DFT results

## Zr4Si4Se3S in I4mm
HSE06 results
calculated band gap: 0.00 eV

## PdF4 in Fdd2, No. 43, +2.4% (001) biaxial strain, out-of-plane dimension fixed
r2SCAN results
remark: without LO-TO splitting
highest zone-center phonon: 666 cm⁻¹

## wurtzite InP, [1-100] axis strained uniaxially by +1.5%
PBEsol results
calculated band gap: 0.56 eV
experiment: InP (P63mc): band gap 1.42 eV (nanostructure, 300 K, photoluminescence)

## ZnIn2SnN4 in I-4, No. 82, shear strain of +6.75% between the [100] and [001] directions
r2SCAN results
remark: doubtful: differences from other cells or methods may come from unequal k-meshes, smearings or other settings
lowest optical phonon at the zone centre (negative if imaginary): 127.3 cm⁻¹

## BaIrF6 in R-3m, No. 166, +1.5% biaxial strain parallel to (11-20)
r2SCAN results
remark: doubtful: the cells may be in different spin or electronic states, so their differences needn't come from the stated change
calculated band gap: 0.51 eV

## Pb3HgS3Te in Pmm2
PBEsol results
lowest optical phonon at the zone centre (negative if imaginary): 17.34 cm⁻¹

## W2IrNi in P4/mmm, No. 123
WC results
formation energy: -0.12 eV per atom

## Cu2CdSnSSe3 in Cm, No. 8, [010] axis strained uniaxially by +3%
MACE-MPA-0 (machine-learned potential) results
energy relative to the unstrained cell: 3.803 meV/atom
uniaxial stress, positive in tension: 1.666 GPa

## Sc2SeP in P63/mmc, No. 194
PBEsol results
formation energy: -1.72 eV per atom

## Na2InGaS4 in I-4, No. 82
HSE06 results
calculated band gap: 3.40 eV

## NiCu2 in P-3m1, No. 164, [11-20] axis strained uniaxially by +0.75%
HSE06 results
remark: without LO-TO splitting
highest zone-center phonon: 248 cm⁻¹

## BaHfIrAl in F-43m
LDA results
reflectance at 589 nm: 64.98 %
refractive index at 589 nm: 3.916
extinction coefficient at 589 nm: 4.535
refractive index at 193 nm: 1.340
extinction coefficient at 193 nm: 2.413

## Zn2HfSiO6 in R3, No. 146
SevenNet-l3i5+D3(BJ) (machine-learned potential) results
formation energy: -2.41 eV per atom

## SrCu4Sb2 in R-3m, on the lattice of SrCu4As2
PBEsol results
density of states within about 0.2 eV of the Fermi level: 0.310 states/eV per atom

## alpha-O in C2/m, at 6 GPa
rev-vdW-DF2 results
largest spin moment on one atom: 0.814 μB

## BaAgO2 in Cmmm, No. 65
MACE-MPA-0 (machine-learned potential) results
bulk modulus: 65 GPa

## Cd4HgSSe4 in R3m, No. 160, +0.8% biaxial strain parallel to (0001)
HSE06 results
volume: 28.6 Å³ per atom

## ZnGa2GeN4 in Pm, on the lattice of ZnAl2GeN4
PBEsol results
remark: without LO-TO splitting
highest zone-center phonon: 798 cm⁻¹

## MgNi2Al in P4/mmm
r2SCAN+rVV10 results
formation energy: -0.40 eV per atom

## Zr3C2N in I4/mmm, No. 139
LDA results
volume: 12.2 Å³ per atom

## InAl4P5 in R3m, No. 160, at 3 GPa
HSE06 results
lowest optical phonon at the zone centre (negative if imaginary): 53.64 cm⁻¹

## BaScSiF in P4/nmm, No. 129, +0.75% biaxial strain parallel to (100)
r2SCAN results
volume: 25.5 Å³ per atom

## MgCuCd2Se4 in I-42m, No. 121
PBEsol+DMFT results
largest lasting moment of a d shell in the paramagnet: 0.054 μB
largest instantaneous moment of a d shell: 0.421 μB
mass enhancement of the quasiparticles: 1.019

## AgInGa4Te4Se4 in P-42m
GW (G₀W₀@r2SCAN) results
calculated band gap: 1.44 eV